First-principles data

## MnBaSiTe4 (I-4)
r²SCAN+rVV10 results
rigidity modulus: 13 GPa
Young's modulus (Y): 34 GPa

## Os2MnGa (Fm-3m)
r²SCAN results
rigidity modulus: 149 GPa
Young's modulus (Y): 377 GPa

## PtOsLaP2 (P4/nmm)
r²SCAN results
rigidity modulus: 78 GPa
Young's modulus (Y): 202 GPa

## ZrCo (Cmcm), no spin
r²SCAN results
rigidity modulus: 27 GPa
Young's modulus (Y): 77 GPa
experiment: ZrCo (Pm-3m): shear modulus 49.2 GPa (polycrystal, 296 K, ultrasonic), Young's modulus 132 GPa (polycrystal, 296 K, ultrasonic)

## Cs2TlGaF6 (Fm-3m)
r²SCAN results
rigidity modulus: 16 GPa
Young's modulus (Y): 43 GPa

## ZnIrTh (P-62m)
r²SCAN results
rigidity modulus: 42 GPa
Young's modulus (Y): 113 GPa

## AgIn (Pnma)
r²SCAN results
rigidity modulus: 22 GPa
Young's modulus (Y): 60 GPa

## NbO-type tungsten mononitride
r²SCAN results
rigidity modulus: 245 GPa
Young's modulus (Y): 603 GPa
experiment: WN (phase not stated): Young's modulus 390 GPa (single crystal)

## Au3CuNa2 (R-3m)
r²SCAN results
rigidity modulus: 34 GPa
Young's modulus (Y): 89 GPa

## delafossite palladium cobaltate (R-3m)
r²SCAN results
rigidity modulus: 97 GPa
Young's modulus (Y): 254 GPa

## VCs3F6 (I4/m)
r²SCAN+rVV10 results
rigidity modulus: 9 GPa
Young's modulus (Y): 24 GPa

## MoHfLi2O4 (I-4m2)
r²SCAN results
rigidity modulus: 83 GPa
Young's modulus (Y): 213 GPa

## NbCoBa2O6 (Fm-3m), nonmagnetic calculation
r²SCAN+U results
rigidity modulus: 113 GPa
Young's modulus (Y): 278 GPa

## PdRb2O2 (Immm)
r²SCAN+rVV10 results
rigidity modulus: 29 GPa
Young's modulus (Y): 76 GPa

## Pb2La6CN (Fm-3m)
r²SCAN results
rigidity modulus: 41.8 GPa
Young's modulus (Y): 104 GPa

## OsIrB2 (P-6m2)
r²SCAN results
rigidity modulus: 133.1 GPa
Young's modulus (Y): 354 GPa

## TbHO (Pnma)
GGA-PBE results
rigidity modulus: 42 GPa
Young's modulus (Y): 111 GPa

## TbReSi2 (Cmcm)
GGA-PBE results
rigidity modulus: 53.8 GPa
Young's modulus (Y): 142 GPa

## red lead (Pbam)
r²SCAN+rVV10 results
rigidity modulus: 28 GPa
Young's modulus (Y): 72 GPa

## Ni3Sr2Li (P63/mmc), nonmagnetic calculation
r²SCAN results
rigidity modulus: 17 GPa
Young's modulus (Y): 41 GPa

## Co2Ta (Fd-3m), nonmagnetic calculation
r²SCAN results
rigidity modulus: 139 GPa
Young's modulus (Y): 357 GPa

## OsAsTe (P21/c)
r²SCAN results
rigidity modulus: 99 GPa
Young's modulus (Y): 242 GPa

## Re2H (P-3m1)
GGA-PBE results
rigidity modulus: 225 GPa
Young's modulus (Y): 557 GPa

## sodium hydroxide (Pna21)
GGA-PBE results
rigidity modulus: 12.3 GPa
Young's modulus (Y): 31 GPa

## barium metasilicate (Pbcm)
r²SCAN+rVV10 results
rigidity modulus: 45 GPa
Young's modulus (Y): 112 GPa

## thallium chloride (I41/amd)
r²SCAN+rVV10 results
rigidity modulus: 5 GPa
Young's modulus (Y): 13 GPa
experiment: TlCl (Pm-3m): shear modulus 9 GPa, Young's modulus 25 GPa

## GaZr2B2 (P-6m2)
GGA-PBE results
rigidity modulus: 102 GPa
Young's modulus (Y): 249 GPa

## Cs2HfF6 (P-3m1)
r²SCAN+rVV10 results
rigidity modulus: 15 GPa
Young's modulus (Y): 37 GPa

## GdTi2B6 (P6/mmm)
r²SCAN results
rigidity modulus: 226 GPa
Young's modulus (Y): 504 GPa

## Ac2NCl3 (Ibam)
r²SCAN+rVV10 results
rigidity modulus: 17 GPa
Young's modulus (Y): 44 GPa

## lanthanum nickel carbide (Amm2)
r²SCAN results
rigidity modulus: 83 GPa
Young's modulus (Y): 207 GPa

## Be3CuCo2 (P4/mmm), nonmagnetic calculation
r²SCAN results
rigidity modulus: 126 GPa
Young's modulus (Y): 309 GPa